Simulation summary

GGA-PBEsol predicts that Cs (space group Im-3m) has an average DOS within approximately ±0.2 eV of the Fermi level of 1.277 states/eV per atom, a ⟨vF⟩ of 5.315 10⁵ m/s, an arithmetic mean of the Voigt and Reuss shear moduli of 0.69 GPa, a VRH-averaged elastic modulus E of 1.87 GPa, a second-order elastic constant C11 of 2.34 GPa and a second-order elastic constant C12 of 1.93 GPa. When Cs (Im-3m) is measured, the shear modulus is 0.647 GPa (A2 (bcc)), the Young's modulus is 1.7 GPa (bcc, 300 K, annealed), the C11 is 2.47 GPa (bcc) and the C12 is 2.06 GPa (cubic, single crystal, 78 K). LAK gives TiFeLa₂S₆ (space group Fm3̄m, cubic) a calculated minimum direct band gap of 0.871 eV. AM05 predicts that ordered Ru₂Ge₀.₅Si₀.₅ (space group P6̄m2, hexagonal) has an average DOS within approximately ±0.2 eV of the Fermi level of 1.390 states/eV per atom, a spin polarization ratio near the Fermi energy of -24.20 % and a maximum site-projected spin moment of 0.519 Bohr magnetons. rev-vdW-DF2 gives GeHf₅N₈ (space group I4̄, tetragonal) (remark: doubtful) an orientationally averaged effective hole mass (harmonic average) of 1.630 m_0. r²SCAN predicts that BSb (space group F-43m) has a cell volume per atom of 18 Å3/atom. DFT-LDA predicts that Li2TaNbO6 (space group R3) (+0.75% shear strain between [11-20] and [0001]) has a calculated E_gap of 3.3 eV. GGA-PBEsol predicts that β-ZnP₂O₆ (+1% uniaxial strain along [100]) has a cell parameter a of 7.757 angstrom, a cell length b of 7.649 angstrom, a length of lattice vector c of 16.41 angstrom, a density ρ of 3.048 g/cm³, a mean nearest-neighbour distance of 1.564 angstrom and a min. O–1NN distance of 1.489 angstrom. In the lab, ZnP2O6 (Cc) shows a = 7.635, b = 7.608, c = 16.335 Å (single crystal, 293 K, single-crystal X-ray diffraction, on the paper's own axes). In the lab, unstrained ZnP2O6 (amorphous) shows a density of 2.88 g/cm³ (melt-quenched glass). GGA-PBEsol predicts that NiCo₅Fe₄ (space group P4/mmm, tetragonal) (+1.5% uniaxial strain along [100]) has an average DOS within approximately ±0.2 eV of the Fermi level of 0.895 states/eV per atom, a spin polarization ratio near the Fermi energy of -64.85 %, a maximum site-projected spin moment of 2.679 Bohr magnetons, an E_strain of 0.818 meV atom⁻¹ and an applied uniaxial stress (σ > 0 for tension) of 1.356 GPa. GGA-PBEsol predicts that AlY₂Sc₂N₅ (space group R3m, rhombohedral) (at 5 GPa) has a cell parameter a of 3.205 angstrom, a length of lattice vector c of 38.98 angstrom, a density ρ of 5.240 g/cm³, a mean nearest-neighbour distance of 2.234 angstrom, a min. Sc–1NN distance of 2.233 angstrom and a maximum distance from Sc to its first-shell neighbors of 2.250 angstrom. r²SCAN predicts that Ti₃SrBa₂O₉ (space group Cmmm, orthorhombic) (+2% biaxial strain in the (001) plane) has a cell parameter a of 5.731 angstrom, a cell length b of 17.17 angstrom, a length of lattice vector c of 3.917 angstrom, a density ρ of 5.598 g/cm³, a mean nearest-neighbour distance of 2.153 angstrom and a min. Ba–1NN distance of 2.814 angstrom. GFN1-xTB (tight binding) gives Ti₅NbC₂N₂ (space group C2, monoclinic) a cell volume per atom of 11 Å3/atom. GGA-PBE gives L12 Zn₃Ti (space group Pm3̄m, cubic) a second-order elastic constant C44 of 74.02 GPa, a direction-averaged Drude plasma frequency of 4.688 eV, an orientationally averaged ρλ figure of merit of 9.349 10⁻¹⁶ Ω m², a ν_VRH of 0.312, a longitudinal acoustic velocity (polycrystalline average) of 4.821 km s⁻¹ and a transverse sound velocity vt of the polycrystalline aggregate of 2.519 km s⁻¹.